Computed values

Rb3LuF6 in No. 12
functional: rev-vdW-DF2
calculated minimum direct band gap: 4.949 eV

RbCaCl3 (100) in No. 127, film thickness 11.1 Å
functional: HSE06
calculated minimum direct band gap: 6.119 eV

Rb2SrSnTe4 (001) in No. 121, film thickness 19.9 Å
functional: PBEsol
calculated minimum direct band gap: 1.001 eV

Mg2Pb2SnS5 in No. 160
functional: HISS
calculated minimum direct band gap: 1.455 eV

CsLiI2 in P4/nmm, (100) surface, 11.0 Å film
functional: r²SCAN
calculated minimum direct band gap: 4.602 eV

tetragonal CsAuBr3 perovskite in I4/mmm, (100) surface, 3.8 Å film
functional: HSE06@PBE
calculated minimum direct band gap: 1.645 eV
observed: bulk CsAuBr3 (I4/mmm): band gap 1.6 eV

Tl2SeI4 in I4/mmm, (101) surface, 11.7 Å film
functional: HISS
calculated minimum direct band gap: 2.588 eV

LaTlSSe (11-20) in No. 160, film thickness 10.7 Å
functional: N12-SX
calculated minimum direct band gap: 2.442 eV

Bi2SO6 in C2/c, (001) surface, 7.8 Å film
functional: HSE06
calculated minimum direct band gap: 4.801 eV

ScSeCl in No. 59
functional: r²SCAN
calculated minimum direct band gap: 1.793 eV

ZrPt2S6 in C2/m
functional: r2SCAN+D3(BJ)
calculated minimum direct band gap: 1.298 eV

AgInP2Se6 in No. 163, 2D form, layer count 2
functional: HSE06+D3
calculated minimum direct band gap: 1.965 eV

ordered HgSe0.5Te0.5 (110) in No. 122, film thickness 4.5 Å
functional: GW (G₀W₀@PBEsol)
calculated minimum direct band gap: 2.458 eV

SrPtH4 in Immm
functional: HSEsol
calculated minimum direct band gap: 2.835 eV

ScNbO4 (110) in No. 12, film thickness 11.1 Å
functional: HSE06
calculated minimum direct band gap: 5.193 eV
observed: bulk ScNbO4 (monoclinic wolframite-type, P2/c): band gap 4.8 eV (powder, UV-vis diffuse reflectance)

LiCaBi (100) in No. 62, film thickness 11.5 Å
functional: r²SCAN
calculated minimum direct band gap: 0.782 eV